Computed values

With PBE, we obtain for Hf3C2 (R3m, rhombohedral) a cell volume per atom of 15.1 Å^3/atom. Calculations on Hg2BiBr (R3m, rhombohedral) with PBE+D3(BJ) yield a cell volume per atom of 37.1 Å^3/atom. Calculations on HgMnSbO4 (P4322, tetragonal) with PBE+U yield a cell volume per atom of 14.5 Å^3/atom. With LDA, we obtain for HfZrMoN3 (P3m1, trigonal) (under biaxial strain of -1.2% in the (0001) plane) a cell volume per atom of 10.6 Å^3/atom. Calculations on ZrSi2N4 (Pm, monoclinic) with GFN1-xTB (tight binding) yield a cell volume per atom of 12.6 Å^3/atom. Calculations on Ta4FeGe3 (I4/mcm, tetragonal) with PBE yield a cell volume per atom of 15.9 Å^3/atom. With PBE, we obtain for ordered W0.5Mo0.5O3 (P4/mmm, tetragonal) (ordering with P4/mmm symmetry, 33% of pairs unlike) a cell volume per atom of 14.0 Å^3/atom. Calculations on MnFe3Pt2Co2 (Pmmm, orthorhombic) with r2SCAN+rVV10 yield a cell volume per atom of 12.9 Å^3/atom. With r²SCAN, we obtain for LuSc4N5 (I4/m, tetragonal) a cell volume per atom of 11.8 Å^3/atom. Calculations on GaSb with PBE yield a cell volume per atom of 30.0 Å^3/atom. With PET-MAD-S 1.6 (machine-learned potential), we obtain for BiGaPAs (Pmm2) a cell volume per atom of 27.6 Å^3/atom. Calculations on MoFe2Al (Fm-3m, cubic) with PET-OMat-S (machine-learned potential) (remark: not the ground state) yield a cell volume per atom of 12.5 Å^3/atom. Calculations on IrCoCu4Al6 (P2/m) with PBEsol yield a cell volume per atom of 13.5 Å^3/atom. With vdW-DF-cx, we obtain for ordered Cd0.5Mg0.5S (Cm, monoclinic) a cell volume per atom of 24.3 Å^3/atom. Calculations on ZnTe (under biaxial strain of +1.6% in the (001) plane) with PET-OMAD-S (machine-learned potential) yield a cell volume per atom of 28.4 Å^3/atom. Measurements on unstrained ZnTe (F-43m) find a volume of 28.22 Å³/atom (diffraction). With PET-OMAD-S (machine-learned potential), we obtain for ordered Sc0.8Al0.2N (C2/m, monoclinic) (under biaxial strain of -1.5% in the (010) plane) a cell volume per atom of 10.4 Å^3/atom.